Calculated properties

1. ordered Ge$_{1.5}$Si$_{1.5}$N$_4$ in R-3m, C dopant on a N site (next to 2 Ge and 2 Si), with 12.5% carbon: PBE+D3(BJ) (remark: doubtful: the moment doesn't fit the electron count, so bands are partly filled on this k-mesh) net spin moment of the cell 0.759 μB, largest spin moment on one atom 0.221 μB
2. CsNC in Amm2, (010) surface, 8.6 Å film: LDA ionization energy 5.89 eV
3. Sn2GeSi5 in Pm: GGA-PBE bulk modulus 67 GPa
4. PbTiO3 in R3m: PBEsol0 (remark: doubtful: the step to a band edge, which was taken from another method's bands, may not hold here) calculated band gap 4.60 eV
5. AuCuSn2 in Pnnm, (010) surface, 7.2 Å film: LDA calculated band gap 0.00 eV
6. MoSe$_7$TeW$_3$ in Cm, Ta dopant on a W site (site 1 of 3), on 1 of 6 sublattice sites: r2SCAN+rVV10+SOC (remark: doubtful: it includes the strain energy of another functional's geometry) substitution energy -0.80 eV
7. AlCTaTi(11-20) surface in P6$_3$mc, d$_{slab}$ = 4.6 Å: GGA-PBE calculated band gap 0.00 eV
8. AlGaO$_3$ in R-3: PBE+D3(BJ) volume 9.3 Å³ per atom
9. Al$_2$N$_7$Sc$_3$Y$_2$ in R3m: GGA-PBEsol calculated gap between filled and empty levels 0.000 eV
10. SrFI in P4/nmm, sheet, 2 layers: SevenNet-0+D3(BJ) (machine-learned potential) lowest optical phonon at the zone centre (negative if imaginary) 14.51 cm⁻¹
11. PdSe in P63/mmc, (11-20) surface, 3.9 Å film: GGA-PBEsol work function 4.79 eV
12. Ru2GeSi in P21: GGA-PBE (remark: doubtful: the gap is so narrow that the bands may be crossed or inverted) calculated band gap 0.13 eV; vs experiment: RuSi0.5Ge0.5 (alloy, P213): band gap = 0.2 eV (electrical transport)
13. CuGaSeTe in Cc: MACE-MPA-0 (machine-learned potential) formation energy -0.39 eV per atom
14. YTh3 in Pm-3m: r2SCAN+D3(BJ) (remark: doubtful) mean Fermi velocity 3.709 10⁵ m/s
15. HfN$_6$Nb$_3$Ta$_2$ in Pm, Pb dopant on a Nb site (site 1 of 3), on 1 of 6 sublattice sites: LAK (remark: doubtful: it includes the strain energy of another functional's geometry) substitution energy 6.11 eV
16. AgCuTi$_4$(110) surface in P4/mmm, d$_{slab}$ = 8.2 Å: r2SCAN+rVV10 (remark: doubtful: it includes the strain energy of another functional's geometry) surface energy 2.33 J/m²
17. germanium nitride (Ge$_3$N$_4$) in I-43d, neutral F interstitial, supercell of 28 atoms, under nitrogen-rich conditions: PW91 (remark: doubtful: it includes the strain energy of another functional's geometry) formation energy 1.48 eV
18. AsCo$_2$SbSe$_2$(001) surface in P2$_1$, d$_{slab}$ = 11.6 Å: GGA-PBEsol mean distance to the nearest neighbour 2.335 Å, distance between the film's outermost nuclei 10.30 Å, shortest distance between two atoms 2.250 Å
19. ZrSi2-type hafnium digermanide(001) surface, d$_{slab}$ = 9.4 Å: r2SCAN+rVV10 work function 4.38 eV
20. MnP-type NiSi in Pnma, (100) surface, 7.7 Å film: GGA-PBE work function 4.76 eV; vs experiment: NiSi (Pnma): work function = 4.84 eV
21. C$_2$TaZr(110) surface in P4/mmm, d$_{slab}$ = 9.2 Å: GGA-PBEsol work function 3.56 eV
22. alpha-silver(II) fluoride in Pbca, sheet, 1 monolayer: r2SCAN+D3(BJ) mean distance to the nearest neighbour 2.085 Å, height between the outermost atoms 1.829 Å, lattice constant a 3.772 Å, lattice constant b 5.934 Å
23. As$_2$Ga$_2$InP(11-20) surface in P3m1, d$_{slab}$ = 8.1 Å: r²SCAN ionization energy 5.33 eV
24. Si$_4$TiV in C2: GGA-PBEsol density of states within about 0.4 eV of the Fermi level 0.483 states/eV per atom